DFT results

Crystal & Space group & Functional & Remark & Result & observed \\
\hline
orthorhombic MgV₂O₅ & Cmcm & r2SCAN+rVV10 & - & maximum magnetic moment on an individual atom 0.68 Bohr magnetons; J_s 0.00 T; ferromagnetic stabilization energy relative to the lowest competing magnetic order -4 meV per magnetic atom & - \\
tetragonal LiMnAs & P4₂/mmc & DFT-r2SCAN & - & maximum magnetic moment on an individual atom 4.11 Bohr magnetons; J_s 0.00 T & LiMnAs (P4/nmm): ordered moment = 3.72 μB (for Mn, at 1.6 K, by neutron diffraction, on a powder) \\
rhombohedral NaCrVF₆ & R3 & DFT-r2SCAN & - & maximum magnetic moment on an individual atom 2.32 Bohr magnetons; J_s 0.00 T; ferromagnetic stabilization energy relative to the lowest competing magnetic order -11 meV per magnetic atom & - \\
orthorhombic V₂CoH₆ & Immm & DFT-r2SCAN & - & maximum magnetic moment on an individual atom 1.31 Bohr magnetons; J_s 0.00 T; absolute DOS spin polarization at E_F 0.0 % & - \\
TiPdP & P-62m & DFT-r2SCAN & - & maximum magnetic moment on an individual atom 0.47 Bohr magnetons; J_s 0.17 T; absolute DOS spin polarization at E_F 32 %; ferromagnetic stabilization energy relative to the lowest competing magnetic order 1.5 meV per magnetic atom & - \\
rhombohedral Li₂OsNbO₆ & R3 & DFT-r2SCAN & - & maximum magnetic moment on an individual atom 1.24 Bohr magnetons; J_s 0.00 T; ferromagnetic stabilization energy relative to the lowest competing magnetic order -92 meV per magnetic atom & - \\
orthorhombic lanthanum vanadite & - & r2SCAN+U & - & maximum magnetic moment on an individual atom 1.47 Bohr magnetons; J_s 0.00 T; ferromagnetic stabilization energy relative to the lowest competing magnetic order -25 meV per magnetic atom & ordered moment = 1.2 μB (for V) \\
monoclinic NiTaO₄ & P2₁/c & r2SCAN+U & the magnetic order is undecided & maximum magnetic moment on an individual atom 1.10 Bohr magnetons; J_s 0.00 T; ferromagnetic stabilization energy relative to the lowest competing magnetic order 0.0 meV per magnetic atom & - \\
cubic Mn₂VGa & Fm-3m & DFT-r2SCAN & - & maximum magnetic moment on an individual atom 3.38 Bohr magnetons; J_s 0.93 T; absolute DOS spin polarization at E_F 5 % & ordered moment = 1.28 μB (for Mn, with roughly 8% anti-site disorder, at 6 K, by neutron diffraction), saturation moment per atom = 0.45 μB (polycrystal, 5 K, SQUID VSM magnetisation) \\
monoclinic NiInF₆ & C2 & r2SCAN+U & - & maximum magnetic moment on an individual atom 0.94 Bohr magnetons; J_s 0.00 T; ferromagnetic stabilization energy relative to the lowest competing magnetic order -1 meV per magnetic atom & - \\
rhombohedral AlVO₃ & R3c & r2SCAN+U & - & maximum magnetic moment on an individual atom 1.56 Bohr magnetons; J_s 0.50 T; ferromagnetic stabilization energy relative to the lowest competing magnetic order 8.4 meV per magnetic atom & - \\
monoclinic KOs(PO₄)₂ & C2/m & DFT-r2SCAN & - & maximum magnetic moment on an individual atom 1.30 Bohr magnetons; J_s 0.00 T; ferromagnetic stabilization energy relative to the lowest competing magnetic order -67 meV per magnetic atom & - \\
triclinic Gd₃AuO₆ & P-1 & DFT-PBE & - & maximum magnetic moment on an individual atom 6.79 Bohr magnetons; J_s 0.00 T; ferromagnetic stabilization energy relative to the lowest competing magnetic order -5 meV per magnetic atom & - \\
CeSn4As5 & R-3m & DFT-r2SCAN & the magnetic order is undecided & maximum magnetic moment on an individual atom 0.96 Bohr magnetons; J_s 0.05 T; absolute DOS spin polarization at E_F 30 %; ferromagnetic stabilization energy relative to the lowest competing magnetic order 1 meV per magnetic atom & - \\
Sr2TiReO6 & P4/mmm & DFT-HSE06 & - & maximum magnetic moment on an individual atom 1.23 Bohr magnetons; J_s 0.00 T; ferromagnetic stabilization energy relative to the lowest competing magnetic order -509 meV per magnetic atom & - \\
orthorhombic Sr₆NiCdSn & Immm & DFT-r2SCAN & - & maximum magnetic moment on an individual atom 0.27 Bohr magnetons; J_s 0.00 T; absolute DOS spin polarization at E_F 1 %; ferromagnetic stabilization energy relative to the lowest competing magnetic order -5 meV per magnetic atom & - \\
orthorhombic SrNiMnN₂ & Pmmn & DFT-r2SCAN & - & maximum magnetic moment on an individual atom 3.10 Bohr magnetons; J_s 0.00 T; absolute DOS spin polarization at E_F 0.0 %; ferromagnetic stabilization energy relative to the lowest competing magnetic order -81.6 meV per magnetic atom & - \\
orthorhombic Cr₂IrPt₅ & Cmmm & DFT-PBE & - & maximum magnetic moment on an individual atom 2.61 Bohr magnetons; J_s 0.48 T; absolute DOS spin polarization at E_F 50 %; ferromagnetic stabilization energy relative to the lowest competing magnetic order 71 meV per magnetic atom & - \\
trigonal NiMnFeF₆ & P312 & r2SCAN+U & - & maximum magnetic moment on an individual atom 4.24 Bohr magnetons; J_s 0.77 T; ferromagnetic stabilization energy relative to the lowest competing magnetic order -28 meV per magnetic atom & - \\
monoclinic V₃O₇ (trivanadium heptoxide) & P2₁/m & r2SCAN+U & the magnetic order is undecided & maximum magnetic moment on an individual atom 0.79 Bohr magnetons; J_s 0.08 T; ferromagnetic stabilization energy relative to the lowest competing magnetic order 0.0 meV per magnetic atom & - \\
Ti6GeTe2 & P-62m & DFT-PBEsol & the magnetic order is undecided & maximum magnetic moment on an individual atom 0.20 Bohr magnetons; J_s 0.09 T; absolute DOS spin polarization at E_F 29 %; ferromagnetic stabilization energy relative to the lowest competing magnetic order 2 meV per magnetic atom & - \\
rhombohedral Eu₃Pt₂ & R-3 & DFT-r2SCAN & - & maximum magnetic moment on an individual atom 6.82 Bohr magnetons; J_s 1.85 T; absolute DOS spin polarization at E_F 44 %; ferromagnetic stabilization energy relative to the lowest competing magnetic order 13 meV per magnetic atom & - \\
MgVO2 & R-3m & r2SCAN+U & - & maximum magnetic moment on an individual atom 2.18 Bohr magnetons; J_s 0.00 T; ferromagnetic stabilization energy relative to the lowest competing magnetic order -256 meV per magnetic atom & - \\
distorted inverse spinel lithium copper vanadate & - & DFT-r2SCAN & - & maximum magnetic moment on an individual atom 0.67 Bohr magnetons; J_s 0.00 T; ferromagnetic stabilization energy relative to the lowest competing magnetic order -3 meV per magnetic atom & ordered moment = 0.31 μB (orthorhombically distorted inverse spinel, single crystal, for Cu, elastic neutron diffraction), saturation moment per atom = 0.1643 μB (single crystal, in a saturating field, along c, 1.3 K, pulsed-field magnetisation) \\